## HfP2S6 (space group Fdd2), +1% (001) biaxial strain
DFT-PBEsol results
directional harmonic mean hole mass ⟨1/m_h*⟩⁻¹: 1.541 m_e
E(ε) − E(0): 0.136 meV per atom
average in-plane stress (tensile positive): 0.159 GPa

## NbWMo2Se8 (space group Imm2), +1.5% (010) biaxial strain
GFN1-xTB (tight binding) results
theoretical VBM–CBM gap: 0.0 eV

## FeZnO2 (space group C2/m)
DFT-PBEsol results
remark: not the ground state
theoretical VBM–CBM gap: 0.0 eV

## Zn2SeTe (space group P3m1)
Stillinger-Weber (force field) results
mean atomic volume: 26 Å³/atom

## Na6ZnS4 (space group P6_3mc)
DFT-r2SCAN results
electron effective mass: 0.30 m_e

## W3MoSe8 (space group Imm2), (001) plane strained biaxially by +1%, remaining dimensions unchanged
DFT (LDA) results
remark: doubtful
electron effective mass: 0.52 m_e

## Sc2NiGa8 (space group P4/mmm)
DFT-PBE results
mean atomic volume: 17 Å³/atom

## BiSbSeTe2, 2D form
DFT (LDA) results
remark: doubtful
E_vac − E_VBM: 5.3 eV

## HfGeO4 (space group Cmmm), +3% (001) biaxial strain
HSE06@PBE results
theoretical VBM–CBM gap: 3.4 eV

## SrSnMoO6 (space group P312)
DFT-PBEsol results
remark: without LO-TO splitting
top zone-centre optical mode: 732 1/cm

## Sc2In (space group P6_3/mmc), same cell size and shape as Y2In
PBE+rVV10L results
density of states N(E) averaged over approximately E_F ± 0.2 eV: 1.500 states/eV per atom

## cuprite (Cu2O), +3% [111] uniaxial strain
DFT-PBEsol results
mean atomic volume: 13 Å³/atom
experimental value: unstrained Cu2O (Pn-3m): volume = 12.96 Å³/atom (diffraction)

## Ta6NbC7 (space group R-3m), at 9 GPa
DFT-PBEsol results
lattice parameter along the a axis: 3.117 Å
unit-cell parameter c: 53.43 Å
ρ_calc: 13.99 g/cm³
average nearest-neighbor distance ⟨d_NN⟩: 2.201 Å
minimum first-shell coordination distance d_min of Nb: 2.211 Å
distance from Nb to its farthest first-shell neighbor: 2.211 Å

## SnSiO4 (space group Pc)
GW (G0W0@PBEsol) results
theoretical minimum direct band gap: 5.282 eV

## ScBN2 (space group Amm2)
r2SCAN+rVV10 results
density of states N(E) averaged over approximately E_F ± 0.4 eV: 0.030 states/eV per atom

## Cd2SbVO6 (space group Cmc2_1)
PBE+U results
ΔE_f: -1.7 eV/atom

## LaIn6 (space group P4/nbm), +3% [100] uniaxial strain
DFT-PBEsol results
density of states N(E) averaged over approximately E_F ± 0.4 eV: 0.295 states/eV per atom
σ (uniaxial, tension positive): 2.061 GPa

## Ge3Si3N8 (space group Cc), at 5 GPa
HSE06@PBE results
theoretical minimum direct band gap: 5.341 eV

## MgSeO4 (space group Cmcm), +3% biaxial strain in the (001) plane, other dimensions held
PBEsol+D3(BJ) results
theoretical VBM–CBM gap: 2.2 eV

## Cd4SSe2Te (space group P3m1), +2% (0001) biaxial strain
DFT-PBEsol results
remark: without LO-TO splitting
top zone-centre optical mode: 265 1/cm

## Li2Ti7Cr2O19 (space group C2/m)
PBE+U results
magnetization M: 0.0 μB/atom

## Bi3Se4 (space group R-3m), +1.6% uniaxial strain along [11-20], other dimensions held
PBE+D3(BJ) results
density of states N(E) averaged over approximately E_F ± 0.2 eV: 0.380 states/eV per atom
E(ε) − E(0): 1.203 meV per atom
σ (uniaxial, tension positive): 0.961 GPa

## Hf2TiS3Se3 (space group P3m1)
optB88-vdW results
ΔE_f: -1.6 eV/atom

## BaAl2B2O7 (space group R32), +3% biaxial strain in the (0001) plane
CHGNet 0.3.0 (machine-learned potential) results
E(ε) − E(0): 9.056 meV per atom
average in-plane stress (tensile positive): 3.538 GPa